Task: estimate the PBEsol result for Sr2Sn [Pnma].
Answer: length of lattice vector a 8.193 Å, b lattice parameter 5.357 Å, cell length c 10.01 Å, calculated density 4.443 g/cc and average nearest-neighbor distance ⟨d_NN⟩ 3.346 Å
Experimentally, Sr2Sn (Pnma) has a = 8.401, b = 5.378, c = 10.078 Å (diffraction, on the paper's own axes) and a density of 4.29 g/cm³ (NiSiTi type, X-ray diffraction).

Task: estimate the HSE06 result for half-Heusler TiNiSi.
Answer: calculated lowest direct bandgap 1.796 eV

Task: estimate the r2SCAN result for Mo₃Ir [Pm-3n, cubic] (remark: without LO-TO splitting).
Answer: ω_max(Γ) 270 cm⁻¹

Q: What does r2SCAN give for CaGaSiH [P3m1, trigonal]?
A: The E_f is -0.44 eV atom⁻¹.

Q: What does LDA give for CsCl-type CaHg [Pm-3m]?
A: The E_f is -0.68 eV atom⁻¹.
When it is measured, the formation enthalpy is -114 kJ/mol (298 K, Knudsen effusion mass spectrometry).

Q: What does PBEsol give for Ti₃SiCN₃ [P4mm, tetragonal]?
A: The volume is 9.1 Å3/atom.

Q: What does GW (G₀W₀@PBEsol) give for ScInN2 [R-3m]?
A: The calculated band-gap energy is 3.03 eV.

Q: What does PBE give for hcp Hf (remark: without LO-TO splitting)?
A: The ω_max(Γ) is 96 cm⁻¹.

Task: estimate the r2SCAN result for Ru₂CuNi [P3m1, trigonal] (lattice fixed to that of Ru₂IrNi).
Answer: (ρλ)_ab 6.815 10⁻¹⁶ Ω m² and ρλ figure of merit for c-axis transport 9.946 10⁻¹⁶ Ω m²

Task: estimate the vdW-DF-cx result for rock-salt SrS.
Answer: average electron effective mass 0.38 m0

Task: estimate the PBEsol result for ZnGeN₂ [R-3m, rhombohedral] ((0001)-plane biaxial strain: -0.5%).
Answer: transverse sound velocity v_t of the polycrystalline aggregate 3.794 km s⁻¹ and Debye temperature (elastic) 597.4 K

Task: estimate the PBEsol result for hexagonal diamond Si.
Answer: isotropic shear modulus μ (Hill approximation) 60.44 GPa, E_Hill 149.3 GPa, C11 185.1 GPa, C12 54.59 GPa and C13 38.77 GPa
In experiments on Si (Fd-3m), the shear modulus is 66.2 GPa and the Young's modulus is 160 GPa (298 K).